Simulation summary

Task: estimate the HSE06, as a correction to r²SCAN+rVV10 result for an InSbO2F4(100) slab [P2/c].
Answer: IP (HSE06) 9.79 eV and E_vac − E_CBM (HSE06, most stable face) 6.65 eV

Q: What does r²SCAN+rVV10 give for hcp Cd [P63/mmc] (no spin)?
A: The atomic volume is 21.4 Å³ per atom.
When Cd (P63/mmc) is measured, the volume is 21.59 Å³/atom (diffraction).